Simulation summary

PBE0 gives tetragonal TbB4 (terbium tetraboride) (space group P4/mbm) a volume per atom of 10.1 Å³ per atom. In experiments on it, the volume is 10.22 Å³/atom (diffraction).
BLYP gives monoclinic AuCl3 (gold trichloride) (space group P21/c) (remark: it relaxed far from the starting structure) a volume per atom of 100.7 Å³ per atom. Experimentally, it has a volume of 26.81 Å³/atom (diffraction).
PET-OMat (a learned potential that was trained on PBE), at its own relaxed structure and not DFT's gives B2 HfRu (space group Pm-3m) a volume per atom of 17.0 Å³ per atom. Measurements on it find a volume of 16.90 Å³/atom (diffraction).
DFT-HSE06 predicts that UN (space group Fm-3m) has a volume per atom of 14.9 Å³ per atom. Experimentally, it has a volume of 14.56 Å³/atom (diffraction).
PET-OMat (a learned potential that was trained on PBE), at its own relaxed structure and not DFT's predicts that hexagonal Zr5Sn3 (space group P63/mcm) has a volume per atom of 22.9 Å³ per atom.
optB86b-vdW predicts that spinel CdCr2O4 (space group Fd-3m) has a volume per atom of 11.4 Å³ per atom. In experiments on it, the volume is 11.34 Å³/atom (diffraction).
optB88-vdW predicts that fangite (Tl3AsS4) has a volume per atom of 28.2 Å³ per atom. In the lab, it shows a volume of 27.39 Å³/atom (diffraction).
revPBE+D3 predicts that trigonal lithium hexafluorozirconate has a volume per atom of 11.4 Å³ per atom. In experiments on it, the volume is 11.12 Å³/atom (diffraction).
PBE+U predicts that monoclinic WCl4 (tungsten tetrachloride) (space group C2/m) has a volume per atom of 31.6 Å³ per atom.
vdW-DF2 predicts that type-I clathrate Ba4Au3Ge20 has a volume per atom of 27.6 Å³ per atom. When it is measured, the volume is 23.32 Å³/atom (diffraction).
PBE0 gives monoclinic Li(H2SeO3)(HSeO3) (lithium trihydrogen selenite) (space group Pc) a volume per atom of 11.5 Å³ per atom. In the lab, it shows a volume of 10.82 Å³/atom (diffraction).
PET-MAD (a learned potential that was trained on r2SCAN), at its own relaxed structure and not DFT's predicts that antifluorite disodium oxide has a volume per atom of 13.8 Å³ per atom. Experiment gives Na2O (Fm-3m) a volume of 14.25 Å³/atom (diffraction).